## Mg3ZnO4 in R-3m, P = 6 GPa
GGA-PBEsol results
computed smallest direct gap: 3.524 eV

## Ti2Nb3CrN6 in Cm
PET-OMat-S (machine-learned potential) results
formation energy: -1.1 eV/atom

## Y3Ru in Pnma, -3% biaxial strain in the (001) plane, other dimensions held
GGA-PBEsol results
energy relative to the unstrained cell: 23.73 meV/atom
mean in-plane stress, positive in tension: -5.128 GPa

## KCuNiO2 in Cmcm
PBE+U results
lattice constant a: 3.112 Å
lattice constant b: 14.46 Å
lattice constant c: 6.604 Å

## HLuO2 in Pmn2_1
GGA-PBEsol results
volume: 11 Å³/atom

## K2CoNiF6 in P4/mmm, -0.5% biaxial strain parallel to (001)
GGA-PBEsol results
remark: doubtful: the run may have ended in a false, metastable or unconverged electronic or spin state
net magnetic moment: 0.3 μB/atom

## TaPt4S10 in C2/m, -3% biaxial strain parallel to (100)
GFN1-xTB (tight binding) results
density of states within about 0.4 eV of the Fermi level: 0.273 states/eV per atom

## CdZnCl4, ultrathin sheet
GGA-PBEsol results
ionization energy: 7.7 eV

## gamma-GaSe in R3m, ε_biax = +1.6% in the (0001) plane, all other strains zero
PBE+D3(BJ) results
computed smallest direct gap: 0.487 eV
measured: unstrained GaSe (R3m): band gap = 2.0 eV

## tetragonal PbTiO3 in P4mm, ε_biax = +1.6% in the (110) plane, all other strains zero
GGA-PBEsol results
mean distance to the nearest neighbour: 1.992 Å
shortest distance from O to its first shell of neighbours: 1.751 Å
longest distance from O to its first shell of neighbours: 1.987 Å

## CoNi3Si8 in Pmmm
LDA results
remark: doubtful
density of states within about 0.4 eV of the Fermi level: 0.190 states/eV per atom

## L10 AuAg in P4/mmm
GGA-PBE results
remark: doubtful: the k-mesh, or the interpolation on it, may be too coarse
density of states within about 0.2 eV of the Fermi level: 0.241 states/eV per atom

## In3GaN4 in P3m1
GGA-PBE results
volume: 15 Å³/atom

## MgCdTe2 in I-42d, +3% axial strain along [001] at fixed cross-section
mBJ results
computed band gap: 2.5 eV

## Y2InGaO6 in P-6m2, at 8 GPa
GGA-PBEsol results
volume: 13 Å³/atom

## HfMoNi in Imma, -1.5% biaxial strain in the (001) plane
GGA-PBEsol results
density of states within about 0.2 eV of the Fermi level: 1.001 states/eV per atom
energy relative to the unstrained cell: 6.291 meV/atom
mean in-plane stress, positive in tension: -4.535 GPa

## Cd2PI in P3m1
rev-vdW-DF2 results
volume: 32 Å³/atom

## Nb2MnFe in P4/mmm
LDA results
net magnetic moment: 0.2 μB/atom

## alpha-GaN, +2.4% biaxial strain parallel to (11-20)
PET-MAD-S 1.6+D3(BJ) (machine-learned potential) results
energy relative to the unstrained cell: 15.80 meV/atom
mean in-plane stress, positive in tension: 9.140 GPa

## Fe6CoPt in P4/mmm, uniaxial strain ∥ [110]: -3.6%
GGA-PBE results
volume: 12 Å³/atom

## WTiRu2O8 in P2/m, uniaxial strain ∥ [001]: +0.75%
r²SCAN results
lattice constant a: 4.724 Å
lattice constant b: 2.860 Å
lattice constant c: 9.559 Å
density: 7.224 g/cm³
mean distance to the nearest neighbour: 1.945 Å
shortest distance from Ti to its first shell of neighbours: 1.928 Å

## LaSc2BO6 in R32, lattice fixed to that of LaIn2BO6
vdW-DF-C09 results
computed smallest direct gap: 3.536 eV

## WSi2 in Fm-3m
GGA-PBEsol results
density of states within about 0.2 eV of the Fermi level: 0.826 states/eV per atom

## CuSn3O4 in P4mm, +0.8% biaxial strain parallel to (001)
r2SCAN+D3(BJ) results
density of states within about 0.2 eV of the Fermi level: 0.202 states/eV per atom
energy relative to the unstrained cell: 1.307 meV/atom
mean in-plane stress, positive in tension: 1.738 GPa